When a (010) slab of AsGaNi2 (Pmc2_1, #26) (11.4 Å thick layer) is calculated with DFT (PBEsol), the average distance from each atom to its closest neighbor is 2.309 angstrom, the film thickness (nucleus to nucleus) is 9.712 angstrom and the minimum interatomic distance is 2.228 angstrom. Experimentally, YBr3 (FeCl3 type, R-3) has a density of 3.95 g/cm³. We ran PBE+D3(BJ) on yttrium(III) bromide (YBr3) (C2/m, #12) and found that its cell length a is 7.058 angstrom, its length of lattice vector b is 12.19 angstrom, its c-axis length is 6.789 angstrom, its density is 3.982 g/cm3, its average distance from each atom to its closest neighbor is 2.793 angstrom and its conventional-cell β is 110.2 deg. We ran DFT (PBE) on AlMn8NbZr2 (P3m1, #156) (remark: doubtful) and found that its net magnetic moment μ is 0.1 μB/atom. When a neutral Hf vacancy defect (v(Hf)) in HfN4Ti3 (P4/mmm, #123) (vs. pure elements, 32 atoms/cell) is calculated with DFT (PBE) (remark: doubtful: it includes the strain energy of another functional's geometry), the formation enthalpy is 3.2 eV. We ran vdW-DF on a (11-20) slab of CMoW (P3m1, #156) (6.1 Å thick layer) and found that its calculated band gap is 0.0 eV. We ran PBE+D3(BJ) on a (11-20) slab of Al3As2P (P3m1, #156) (6.0 Å thick layer) (remark: doubtful: it includes the strain energy of another functional's geometry) and found that its surface energy γ is 1.0 J m-2. When BGaP2 (P-4m2, #115) is calculated with HSE06@PBE, the calculated minimum vertical band gap is 1.088 eV. When Ca2InPd2 (C2/c, #15) is calculated with DFT (r2SCAN), the density of states N(E) averaged over approximately EF ± 0.4 eV is 0.402 states/eV per atom. When a 2D sheet of boron nitride (BN) (P-6m2, #187) (number of layers: 3) is calculated with hybrid DFT (HSE06), the VBM depth below vacuum is 6.5 eV. In the lab, ZrSi (Cmcm) shows a = 3.764, b = 9.917, c = 3.748 Å (diffraction, on the paper's own axes). In the lab, ZrSi (B27, Pnma) shows a density of 5.69 g/cm³ (calculated from X-ray cell). We ran DFT (PBE) on beta-zirconium monosilicide and found that its cell length a is 3.777 angstrom, its length of lattice vector b is 9.960 angstrom, its c-axis length is 3.768 angstrom, its density is 5.592 g/cm3, its average distance from each atom to its closest neighbor is 2.599 angstrom and its mean separation ⟨d⟩ between zirconium and its 7 closest neighbors is 2.798 angstrom. We ran DFT (PBE) on a (001) slab of cobalt monoboride (CoB) (Pnma, #62) (3.9 Å thick layer) (remark: doubtful: it includes the strain energy of another functional's geometry) and found that its surface energy γ is 3.0 J m-2. When a neutral Ta vacancy defect (v(Ta)) in N2NbTa (Imm2, #44) (vs. pure elements, 32 atoms/cell) is calculated with DFT (PBE), the formation enthalpy is 3.4 eV. When a neutral Se-on-Mo antisite (site 1 of 4) in Mo4SSe7 (P3m1) (36-atom cell) is calculated with DFT-LDA, the calculated ε(lowest unoccupied) − ε(highest occupied) is 0.000 eV. When a (110) slab of rocksalt chromium mononitride (Fm-3m, #225) (7.2 Å thick layer) is calculated with DFT (PBEsol) (remark: not the ground state; doubtful), the average distance from each atom to its closest neighbor is 1.916 angstrom, the film thickness (nucleus to nucleus) is 5.838 angstrom and the minimum interatomic distance is 1.864 angstrom. In experiments on Ga2O3 (C2/m), the electron affinity is 4 eV (approximate). We ran HSE06@PBE on a (0001) slab of α-gallium(III) oxide (9.1 Å thick layer) and found that its electron affinity (EA) is 3.9 eV. We ran WC on a (110) slab of C3Ta2V (I4/mmm, #139) (8.7 Å thick layer) (remark: doubtful: it includes the strain energy of another functional's geometry) and found that its surface energy γ is 1.7 J m-2. We ran DFT (PBEsol) on a (11-20) slab of MgO2Zn (R3m, #160) (6.5 Å thick layer) and found that its average distance from each atom to its closest neighbor is 1.903 angstrom, its film thickness (nucleus to nucleus) is 4.895 angstrom and its minimum interatomic distance is 1.850 angstrom. When GeSn3 (P2/m) is calculated with DFT-LDA, the cell length a is 7.678 angstrom, the length of lattice vector b is 4.430 angstrom, the c-axis length is 7.707 angstrom and the conventional-cell β is 109.6 deg. We ran PET-OMat-S (machine-learned potential) on a neutral Ga vacancy defect (v(Ga)) in B32 GaLi (lithium-rich, 32 atoms/cell) and found that its formation enthalpy is 0.0 eV. When a (10-10) slab of C3Ta2Ti (P-3m1, #164) (5.4 Å thick layer) is calculated with DFT (PBE), the density of states N(E) averaged over approximately EF ± 0.2 eV is 0.624 states/eV per atom. When Ga on the Cd site (Ga(Cd)) in otavite (cadmium carbonate) (doped with 25% gallium) is calculated with DFT (PBE) (remark: doubtful), the total magnetization of the cell is 0.441 μB and the max. atomic spin moment ms is 0.202 μB. We ran DFT-LDA on the (010) surface of CdSb (Pbca) (8.3 Å film) (remark: doubtful: it includes the strain energy of another functional's geometry) and found that its surface energy γ is 0.5 J m-2. We ran RPBE on the (100) surface of TiNbS4 (Cmmm) (12.5 Å film) and found that its density of states at the Fermi level is 0.536 states/eV per atom. When a neutral Nb vacancy defect (v(Nb)) in CNNb2 (R-3m, #166) (periodic cell with 28 atoms) is calculated with DFT (PBE), the density of states N(E) averaged over approximately EF ± 0.4 eV is 0.338 states/eV per atom. When a neutral Al vacancy in wurtzite AlN (P63mc) (under -0.5% of biaxial strain in the (0001) plane, 36-atom cell, N-rich) is calculated with PBEsol+D3 (remark: doubtful: it includes the strain energy of another functional's geometry), the formation enthalpy is 6.5 eV. We ran DFT (PBEsol) on HfN4Si2 (I-42d, #122) and found that its orientationally averaged electronic relative permittivity εr,∞ is 6.504, its static refractive index n(0) averaged over directions is 2.550 and its linear birefringence (e-ray index minus o-ray index) is -0.117. We ran vdW-DF2 on Cd2HgO4Zn (P3m1, #156) and found that its calculated band gap is 0.0 eV. When a neutral Ta vacancy defect (Va(Ta)) (site 3 of 3) in O10Ta3V (Amm2, #38) (periodic cell with 28 atoms) is calculated with WC (remark: doubtful: the moment doesn't fit the electron count, so bands are partly filled on this k-mesh), the calculated largest spacing between adjacent energy levels near the Fermi level is 1.618 eV and the calculated ε(lowest unoccupied) − ε(highest occupied) is 0.000 eV. When neutral antisite Y on the Pd sublattice (Y(Pd)) (site 2 of 3) in Pd4Y3 (R-3, #148) (periodic cell with 28 atoms) is calculated with DFT (r2SCAN), the average displacement of first-nearest-neighbor atoms away from the defect site is 0.280 angstrom and the largest displacement of a host atom is 0.428 angstrom. We ran DFT (r2SCAN) on a 2D sheet of SSe3VW and found that its density of states N(E) averaged over approximately EF ± 0.4 eV is 0.418 states/eV per atom and its mixing energy relative to isostructural WVS4 and WVSe4 sheets is 7.865 meV atom⁻¹. We ran DFT (PBE) on F on the N site (F(N)) (next to 2 Hf and 4 Ti) in C2Hf3N2Ti (P4mm, #99) (site fraction 1/8) and found that its substitutional energy is -1.0 eV. When the (010) surface of TiSi (Cmmm) (16.4 Å film) is calculated with WC, the work function Φ is 3.4 eV.